First-principles data

HSE06+D3 gives C₂H₆Cl₅SeTa in Cmc2₁, orthorhombic (at 1 GPa) a lattice constant a of 7.949 Å, a lattice constant b of 11.77 Å, a lattice constant c of 10.57 Å, a density of 3.138 g/cm³, a mean distance to the nearest neighbour of 1.630 Å and a shortest distance from H to its first shell of neighbours of 1.085 Å. r²SCAN+D3(BJ) gives W₃VS₆Se₂ in P3m1, trigonal (at 1 GPa) a lattice constant a of 3.191 Å, a lattice constant c of 24.60 Å, a density of 7.295 g/cm³, a mean distance to the nearest neighbour of 2.408 Å, a shortest distance from S to its first shell of neighbours of 2.332 Å and a longest distance from S to its first shell of neighbours of 2.409 Å. DFT (r2SCAN) predicts that La₄Pt₂Pd₂As₃P in C2, monoclinic has a lattice constant a of 8.697 Å, a lattice constant b of 15.06 Å, a lattice constant c of 9.212 Å, a density of 8.831 g/cm³, a mean distance to the nearest neighbour of 2.705 Å and a β of the conventional cell of 118.2 °. DFT (r2SCAN) predicts that V₂MoGe₆ in C222, orthorhombic has a lattice constant a of 4.805 Å, a lattice constant b of 8.323 Å, a lattice constant c of 6.593 Å, a density of 7.981 g/cm³ and a mean distance to the nearest neighbour of 2.584 Å. DFT (r2SCAN) gives Sc2Zr3Co2 in C2/m a lattice constant a of 11.10 Å, a lattice constant b of 3.319 Å, a lattice constant c of 8.141 Å, a density of 5.837 g/cm³, a mean distance to the nearest neighbour of 2.587 Å and a β of the conventional cell of 114.1 °. DFT-PBEsol predicts that YZnGa in Imm2, orthorhombic has a lattice constant a of 4.347 Å, a lattice constant b of 7.100 Å, a lattice constant c of 7.500 Å, a density of 6.428 g/cm³, a mean distance to the nearest neighbour of 2.686 Å and a shortest distance from Y to its first shell of neighbours of 2.996 Å. As measured, Fe3Se4 (C2/m) has b = 3.53 Å (diffraction, on the paper's own axes) and a density of 6.52 g/cm³ (monoclinic, pseudo NiAs type, powder, 293 K, X-ray density from cell, neutron diffraction). DFT-PBEsol predicts that Fe3Se4 in C2/m has a lattice constant a of 11.78 Å, a lattice constant b of 3.432 Å, a lattice constant c of 5.920 Å, a density of 7.527 g/cm³, a mean distance to the nearest neighbour of 2.345 Å and a β of the conventional cell of 117.0 °. In the lab, VB (CrB type, Cmcm) at ambient pressure shows a density of 5.44 g/cm³ (pycnometry). DFT-PBEsol gives VB in I41/amd (at 10 GPa) a lattice constant a of 2.945 Å, a lattice constant c of 15.83 Å, a density of 5.978 g/cm³, a mean distance to the nearest neighbour of 1.984 Å and a mean distance from the V site to its 7 nearest neighbours of 2.215 Å.